Simulation summary

In3GaN4 (space group Pm), +2% biaxial strain in the (010) plane by PBEsol -> unit-cell parameter a 8.332 Å, unit-cell edge length b 3.383 Å, unit cell dimension c 8.376 Å, mass density 6.631 g/cm^3, average nearest-neighbour interatomic distance 2.079 Å, shortest N–neighbor distance in the first coordination shell 1.957 Å
CdI2-type palladium ditelluride by PBEsol -> unit-cell parameter a 4.034 Å, unit cell dimension c 5.086 Å, mass density 8.376 g/cm^3, average nearest-neighbour interatomic distance 2.697 Å, shortest Te–neighbor distance in the first coordination shell 2.697 Å, longest Te bond length in the first coordination shell 2.697 Å; vs expt.: a = 4.03, c = 5.12 Å, density 8.3 g/cm³ (Cd(OH)2 (C6) type, single crystal, X-ray density)
Ni3Y2PCl (space group R3m, #160), +2% uniaxial strain along [0001] by PBE -> unit-cell parameter a 5.289 Å, unit cell dimension c 15.34 Å, mass density 5.634 g/cm^3, average nearest-neighbour interatomic distance 2.396 Å, shortest Y–neighbor distance in the first coordination shell 2.712 Å, longest Y bond length in the first coordination shell 3.178 Å
Pb6S3SeTe2 (space group P2/m, #10) by PBE -> unit-cell parameter a 7.642 Å, unit-cell edge length b 4.411 Å, unit cell dimension c 10.81 Å, mass density 7.628 g/cm^3, average nearest-neighbour interatomic distance 3.074 Å, interaxial angle β in the conventional cell 90.03 °
titanium tungsten oxide (TiWO5) (space group Pmn21, #31), +0.8% biaxial strain in the (001) plane by PBE -> unit-cell parameter a 3.832 Å, unit-cell edge length b 3.971 Å, unit cell dimension c 12.57 Å, mass density 5.410 g/cm^3, average nearest-neighbour interatomic distance 1.805 Å, shortest O–neighbor distance in the first coordination shell 1.682 Å
C54 titanium disilicide (space group Fddd, #70), at 9 GPa by r2SCAN -> unit-cell parameter a 4.695 Å, unit-cell edge length b 8.059 Å, unit cell dimension c 8.400 Å, mass density 4.348 g/cm^3, average nearest-neighbour interatomic distance 2.490 Å, shortest Si–neighbor distance in the first coordination shell 2.482 Å; vs expt.: TiSi2 (Fddd): a = 4.8, b = 8.268, c = 8.552 Å (diffraction, on the paper's own axes); TiSi2 (Fddd) at ambient pressure: density 4.07 g/cm³
KNiZrF7 (space group Cmcm) by PBE+U -> unit-cell parameter a 6.554 Å, unit-cell edge length b 11.13 Å, unit cell dimension c 8.062 Å
LuMo2Fe10 intermetallic (space group Immm, #71) by PBE -> unit-cell parameter a 4.713 Å, unit-cell edge length b 8.466 Å, unit cell dimension c 8.524 Å